First-principles data

1. YNbO4 in P2/c: r2SCAN meta-GGA average volume per atom 12.2 A^3/atom; vs experiment: YNbO4 (C2/c): volume 12.36 Å³/atom (diffraction)
2. thortveitite (Sc2Si2O7): DFT (PBEsol) average volume per atom 11.5 A^3/atom; vs experiment: volume 11.47 Å³/atom (diffraction)
3. Pt3Al in #140: MEAM (force field) (remark: doubtful) average volume per atom 14.5 A^3/atom
4. rutile MgF2: r2SCAN+D4 average volume per atom 10.8 A^3/atom; vs experiment: volume 10.88 Å³/atom (diffraction)